LaRu3Si2 (P6/mmm), +1.5% biaxial strain in the (0001) plane by PBEsol -> lattice parameter a 5.693 Å, theoretical density 8.391 g/cm3, ⟨dNN⟩ 2.552 Å, shortest Ru–neighbor distance in the first coordination shell 2.405 Å, maximum first-shell bond length around ruthenium 2.405 Å; vs measured: unstrained LaRu3Si2 (P6/mmm): a = 5.676, c = 3.558 Å (powder XRD at room temperature)
ordered W0.25Mo0.75N (C2/m), (001) biaxial strain, ε = -0.75% by PBE -> lattice parameter a 12.35 Å, lattice constant b 2.836 Å, lattice parameter c 4.967 Å, theoretical density 10.95 g/cm3, ⟨dNN⟩ 2.163 Å, shortest Mo–neighbor distance in the first coordination shell 2.168 Å
ordered Sn0.4Si0.6C (R3m) by PBEsol -> lattice parameter a 3.274 Å, lattice parameter c 40.38 Å, theoretical density 5.072 g/cm3, ⟨dNN⟩ 1.928 Å, shortest Si–neighbor distance in the first coordination shell 1.847 Å, maximum first-shell bond length around silicon 1.983 Å
Sn2SiGeO8 (Pmmm), (001) biaxial strain, ε = +2% by PBEsol -> lattice parameter a 3.069 Å, lattice constant b 6.543 Å, lattice parameter c 6.489 Å, theoretical density 5.941 g/cm3, ⟨dNN⟩ 1.929 Å, shortest Si–neighbor distance in the first coordination shell 1.846 Å